Calculated properties

Calculations on WSi12As6 in P-1 with DFT-r2SCAN yield a K_0 of 64 GPa.
With DFT-r2SCAN, we obtain for HfTaSi in P4/nmm a K_0 of 173 GPa.
With r2SCAN+U+rVV10, we obtain for K5MnZrNbO5F6 in P-42_1m a K_0 of 81 GPa.
Calculations on CuAlGe2P4 in I-4 with r2SCAN+rVV10 yield a K_0 of 95 GPa.
Calculations on Mn2NH in R-3m with DFT-r2SCAN yield a K_0 of 83 GPa.
With DFT-r2SCAN, we obtain for Zn6Sn5Sb12 in I-43m a K_0 of 41 GPa.
Calculations on NaGaTe2 in I4/mcm with r2SCAN+rVV10 yield a K_0 of 27 GPa.
With DFT-r2SCAN, we obtain for PaCoGe in F-43m a K_0 of 152 GPa.
Calculations on CmVO4 in P21/c with DFT-r2SCAN yield a K_0 of 113 GPa.
With DFT-r2SCAN, we obtain for Na2W2O7 in Cmce a K_0 of 52 GPa.
With DFT-r2SCAN, we obtain for strontium tungsten oxide in P2_1/c a K_0 of 55 GPa. When SrWO4 (scheelite, I41/a) is measured, the bulk modulus is 63 GPa (powder, ADXRD in diamond-anvil cell).
Calculations on ZnGa2GeP4 in I-4 with DFT-r2SCAN yield a K_0 of 86 GPa.